Calculated properties

NaLi6BiO6 in R-3m / MACE-MPA-0 (machine-learned potential) / elastic stiffness constant C44 33.73 GPa / polycrystalline Poisson's ratio ν (Hill average) 0.345 / longitudinal wave speed cL in a polycrystal 5.655 km/s / polycrystalline transverse sound velocity 2.749 km/s / Debye temperature derived from elastic moduli 412.7 K
BaNi2PAs in P4mm, +0.8% strain applied along the [110] axis / GGA-PBE / atomic volume 19.5 Å3/atom
ZrW2N3 in C2/m / GGA-PBE / atomic volume 10.9 Å3/atom
MoSeTe, atomically thin sheet / GGA-PBEsol / harmonic average of the effective mass of holes over crystal directions 0.849 m0 / average in-plane Young's modulus Y2D 100.7 N/m
ordered AlTe0.5Se0.5, atomically thin sheet / LDA (remark: doubtful) / E_vac − E_VBM 5.34 eV
beta-Si3N4 in P63/m, -1.5% uniaxial strain along [0001] / SevenNet-l3i5 (machine-learned potential) / atomic volume 10.5 Å3/atom [experiment: unstrained Si3N4 (P63/m): volume 10.39 Å³/atom (200 K, diffraction)]
La2MoSbSe2 in P-4m2, under an applied pressure of 3 GPa / GGA-PBE / volumetric strain -4.009 %
Sn2SSe in Pmn21 / GW (G₀W₀@PBE) / calculated VBM–CBM gap 0.98 eV
Ti3VB4 in Pm / GGA-PBE / heat of formation -0.83 eV/atom
In2Ga2AlP5 in R3m / GGA-PBEsol / conduction-band effective mass 0.10 m0
TeO3 in R-3c, +3.38% shear strain between [0001] and [11-20] / r²SCAN (remark: without LO-TO splitting) / highest phonon wavenumber at q = 0 (without LO–TO splitting) 849 1/cm
CrTiHfN3 in P3m1 / SevenNet-l3i5 (machine-learned potential) / elastic stiffness constant C44 80.63 GPa / polycrystalline Poisson's ratio ν (Hill average) 0.347 / longitudinal wave speed cL in a polycrystal 5.653 km/s / polycrystalline transverse sound velocity 2.735 km/s / Debye temperature derived from elastic moduli 424.6 K
TaTiNb2Cu4 in P4mm, under an applied pressure of 8 GPa / SevenNet-l3i5 (machine-learned potential) / atomic volume 14.3 Å3/atom
CrRuO3 in R3c / HSE (remark: not the ground state) / net magnetization 0.00 μB per atom
Ba2ZrTiO6 in P4/mmm, +2% biaxial strain in the (110) plane / PET-MAD-S 1.6 (machine-learned potential) / atomic volume 14.2 Å3/atom
LaLuV2O8 in I-4m2 / GGA-PBE / atomic volume 14.3 Å3/atom